Calculated properties

Crystal & Symmetry & System & Functional & Remark & Result & measured \\
\hline
beta-NaFeO2-type lithium indium disulfide & - & - & SCAN & - & V/N 22.7 Å³/atom & volume = 22.43 Å³/atom (diffraction) \\
defect chalcopyrite ZnGa2Se4 & I-4 & - & PBEsol & - & unit-cell parameter a 5.505 Å; unit-cell parameter c 10.864 Å & a = 5.496, c = 10.99 Å (thiogallate) \\
scheelite-type hafnium germanate & - & - & optB86b-vdW & - & E_f -2.77 eV/atom & - \\
nickel(II) chromite & Fd-3m & - & MS2 & - & spin moment per Ni atom 1.56 Bohr magnetons; spin moment per Cr atom 2.34 Bohr magnetons & NiCr2O4 (Fddd): ordered moment = 1.83 μB (for Ni, 2 K, neutron powder diffraction), ordered moment = 1.49 μB (for Cr, 2 K, neutron powder diffraction) \\
YGa2 intermetallic & P6/mmm & - & revPBE+D3 & - & V/N 20.1 Å³/atom & volume = 21.10 Å³/atom (diffraction) \\
Cu2SnS3 & Cc & on the r2SCAN structure & HLE17 & - & computed electronic band gap 0.00 eV & - \\
stibnite diantimony trisulfide & Pnma & - & HSEsol & - & polycrystalline shear modulus G 17.1 GPa; isotropic Young's modulus 42.0 GPa; Poisson coefficient ν in the isotropic approximation 0.231; C11 26.4 GPa; C12 13.9 GPa; C13 10.1 GPa & - \\
manganomanganic oxide & I4_1/amd & - & HSE06, Reuss's bound, as under hydrostatic pressure & - & bulk modulus K 136 GPa & bulk modulus = 137.4 GPa \\
cesium yttrium mercury selenide (CsYHgSe3) & Cmcm & structure relaxed with r2SCAN+rVV10 & r²SCANh & - & computed electronic band gap 2.42 eV & band gap = 2.54 eV (single crystal, (001) face, single-crystal optical absorption) \\
2H-molybdenum(IV) selenide & - & - & PBE+D3 & - & polycrystalline shear modulus G 41.1 GPa; isotropic Young's modulus 98.9 GPa; Poisson coefficient ν in the isotropic approximation 0.201; C11 186 GPa; C12 41.0 GPa; C13 13.1 GPa & C11 = 191 GPa (single crystal, micro-Brillouin light scattering), C12 = 49 GPa (single crystal, micro-Brillouin light scattering) \\
MgZn2-type ScOs2 & - & - & r²SCAN0 & - & spin moment per Os atom 0.71 Bohr magnetons & - \\
antifluorite dilithium oxide & - & structure relaxed at the r²SCAN level & QSGW with the vertex & - & computed electronic band gap 9.12 eV & band gap = 8.0 eV \\
tetragonal bismuth(III) oxyiodide & P4/nmm & - & HSEsol & without LO-TO splitting & highest optical phonon frequency at Γ 469 cm^-1 & - \\
Li2SO4·H2O & P2_1 & structure relaxed at the r²SCAN level & HISS & - & computed E_g^dir 8.76 eV & - \\
fluorite-type LaH2 & Fm-3m & - & SCAN & - & V/N 15.1 Å³/atom & volume = 15.17 Å³/atom (diffraction) \\
perovskite YbFO & - & - & PBE0 & - & computed E_g^dir 4.43 eV & optical gap = 2.1 eV (orthorhombic) \\
ZrSeS & P3m1 & - & r2SCAN & - & V/N 25.4 Å³/atom & - \\
Bi4Si3O12 & I-43d & - & optB86b-vdW & - & bulk modulus K 68 GPa & - \\
BIBO (BIBO) & - & - & PBEsol & - & C33 123 GPa; C44 7.6 GPa; C66 66.2 GPa & - \\
Cs2TlAgBr6 & Fm-3m & - & PBEsol & - & unit-cell parameter a 11.005 Å & a = 11.08 Å \\
B2 thallium monochloride & - & - & r²SCAN+D3 & D3 may have made this false & ε(0) 45.7 & static permittivity = 31.9 (table mostly at 300 K) \\
Pd2MnSn intermetallic & Fm-3m & - & r²SCANh & - & net spin moment 1.13 Bohr magnetons per atom & saturation moment per atom = 1.058 μB (saturation magnetisation) \\
fluorite-type strontium dichloride & Fm-3m & - & AM05 & - & computed electronic band gap 5.36 eV & band gap = 7.5 eV (Cl K and L2) \\
PbCl2-type barium diiodide & - & - & revPBE & - & E_f -1.79 eV/atom & formation enthalpy = -602 kJ/mol (298 K) \\
rocksalt tantalum(IV) carbide & Fm-3m & - & vdW-DF3-opt2 & - & C33 759 GPa; C44 178 GPa; C66 178 GPa & C44 = 190 GPa (B1, single crystal, neutron data) \\
MoPt2-type VPt2 & Immm & - & optB88-vdW & - & unit-cell parameter a 2.747 Å; length of lattice vector b 3.812 Å; unit-cell parameter c 8.445 Å & a = 2.73, b = 3.8, c = 8.323 Å (diffraction, on the paper's own axes) \\
copper(II) metaarsenite & P4_2/mbc & - & PBE+D3 & the highest polar mode's & TO(Γ) frequency 710 cm^-1 & - \\
strontium copper oxide (SrCu2O2) & I4_1/amd & - & optB86b-vdW & - & E_f -1.51 eV/atom & - \\
chromium aluminium carbide MAX phase & P6_3/mmc & - & PBE0 & - & E_f 0.12 eV/atom & - \\
GdN & Fm-3m & - & vdW-DF2 & - & unit-cell parameter a 5.089 Å & a = 4.99 Å (NaCl type) \\
double perovskite Sr2InNbO6 & P2_1/c & - & HSEsol & of the electrons alone, at long wavelengths & real part of the refractive index 2.03; birefringence magnitude 0.00821 & - \\
Na2Ti2As2O & I4/mmm & - & MS2 & in its own antiferromagnetic order & net spin moment 0.00 Bohr magnetons per atom & - \\